Computed values

| compound | symmetry | system | theory | result | expt. |
|---|---|---|---|---|---|
| rhombohedral Bi$_2$MnP$_2$I$_2$ | R$\bar{3}$m, no. 166 | -1.5% (0001) biaxial strain, out-of-plane dimension fixed | LDA | total magnetic moment per atom 0.64 μB/atom | - |
| tetragonal Zr$_3$Sr$_2$BaO$_9$ | P4/mmm, no. 123 | constrained to the BaSr$_2$Ti$_3$O$_9$ lattice | GGA-PBEsol | calculated band-gap energy 3.32 eV | - |
| antiperovskite AlTi$_3$N | - | +3% uniaxial strain parallel to [110] | LDA | mean atomic volume 13.5 Å3/atom | - |
| spinel Mg$_2$SiO$_4$ | - | - | GGA-PBEsol | calculated band-gap energy 4.88 eV | Mg2SiO4 (Pnma): optical gap 8.4 eV (optical absorption and reflectivity) |